MgGeN2 (P3m1), +2.25% shear strain between [1-100] and [0001]; GGA-PBEsol (remark: without LO-TO splitting); top optical phonon: 817 cm⁻¹
YSeH (P-6m2), +2.4% uniaxial strain along [11-20]; LDA; energy relative to the unstrained cell: 4.567 meV/atom; uniaxial stress, positive in tension: 3.914 GPa
MnP-type PtGe (Pnma), +6.75% shear strain between [001] and [010]; LDA; density of states within about 0.2 eV of the Fermi level: 0.278 states/eV per atom; energy relative to the unstrained cell: 17.71 meV/atom; shear stress: 5.210 GPa
Zr2TiC3 (Immm), on the lattice of Nb2TiC3; PBE+rVV10L; density of states within about 0.2 eV of the Fermi level: 0.143 states/eV per atom
Pd3IrPt2Ge3 (Pm), +3% biaxial strain in the (010) plane; GGA-PBEsol (remark: doubtful); energy relative to the unstrained cell: 9.225 meV/atom
NaBaF3 (Pm-3m); HSE06@PBE; calculated band gap: 8.39 eV
InGaAl2P4 (P-42m); GGA-PBE; volume: 22.1 Å³ per atom
GeSiC2 (P6_3mc); GGA-PBEsol; energy of formation: 0.06 eV per atom
CdZn4O5 (Cm), +0.8% biaxial strain in the (001) plane; GGA-PBEsol; calculated band gap: 0.23 eV
TaMoS2Se2 (P-6m2); GGA-PBE; calculated band gap: 0.00 eV
WMoS2Se2 (P3m1); optB88-vdW; mean electron mass: 0.52 electron masses
HfSSe (P3m1), at 1 GPa; PBE+D3(BJ); change in volume: -2.647 %
cubic PbTiO3 (Pm-3m), started as Pmmm; PBE+U; bulk modulus: 172 GPa [measured: PbTiO3 (tetragonal perovskite, P4mm): bulk modulus = 82.4 GPa (Birch-Murnaghan fit, K0' assumed 4.0, X-ray diffraction compression)]
CuGaF2Cl2 (P4mm), on the lattice of CuInF2Cl2; PBE+D3(BJ) (remark: doubtful); mean distance from the Ga site to its 4 nearest neighbours: 1.947 Å
Zn4SnSiO8 (I-4); PET-OMat-S (machine-learned potential); volume: 12.9 Å³ per atom
gallium phosphide (R-3m); GGA-PBEsol; bulk modulus: 76 GPa [measured: GaP (F-43m): bulk modulus = 88.8 GPa (single crystal, 300 K, from single-crystal elastic constants)]
AlBN2 (R3m), +2% biaxial strain in the (0001) plane, other dimensions held; GGA-PBEsol; mean electron mass: 0.42 electron masses
Cs2AgCrCl6 (P-3m1); PET-OMat-S (machine-learned potential); lowest optical phonon at the zone centre (negative if imaginary): 36.71 cm⁻¹
Rb2WI6 (Fm-3m); r²SCAN; Poisson's ratio (Hill average): 0.302; longitudinal speed of sound in a polycrystal: 2.018 km/s; transverse speed of sound in a polycrystal: 1.074 km/s; elastic Debye temperature: 103.7 K
MgCdTe2 (R3m); HSE06@PBE; calculated smallest direct gap: 1.931 eV
2H-silver, +3% biaxial strain in the (0001) plane; GFN1-xTB (tight binding); volume: 19.4 Å³ per atom [measured: unstrained Ag (P63/mmc): volume = 17.81 Å³/atom (diffraction)]
cubic perovskite lanthanum aluminate, +1.6% biaxial strain in the (001) plane; r2SCAN+rVV10; energy relative to the unstrained cell: 6.309 meV/atom; mean in-plane stress, positive in tension: 6.106 GPa
corundum V2O3 (R-3c); GGA-PBEsol (remark: doubtful); density of states within about 0.2 eV of the Fermi level: 0.303 states/eV per atom; spin polarisation near the Fermi level: 19.76 %; largest spin moment on one atom: 1.018 μB [measured: ordered moment = 1.2 μB (for V)]
YScInN3 (I4mm), +2% biaxial strain in the (100) plane; rev-vdW-DF2; hole mass (harmonic mean over directions): 0.368 m_e
KBaTiNbO6 (F-43m); rSCAN; calculated band gap: 2.00 eV
TaNb2PO10 (Pm); r²SCAN; mean distance from the P site to its 5 nearest neighbours: 1.712 Å
CoNiSi (F-43m); HSE; largest spin moment on one atom: 2.096 μB
Sr2HfSnO6 (P4/mmm); GGA-PBE; energy of formation: -2.75 eV per atom
Pd2Au (Cmcm), at 2 GPa; GGA-PBEsol; volume: 15.2 Å³ per atom
Heusler Ni2MgIn (Fm-3m); r²SCAN; density of states within about 0.2 eV of the Fermi level: 0.610 states/eV per atom; mean Fermi velocity: 5.687 10⁵ m/s
3R-niobium disulfide (R3m); PBE+D3(BJ); density: 4.703 g/cm³; mean distance to the nearest neighbour: 2.464 Å; lattice constant a: 3.300 Å; lattice constant c: 17.64 Å; mean distance from the Nb site to its 6 nearest neighbours: 2.465 Å [measured: density = 4.54 g/cm³, a = 3.3, c = 17.92 Å (3R)]
Li2TaVO6 (R-3); revTPSS; volume: 10.0 Å³ per atom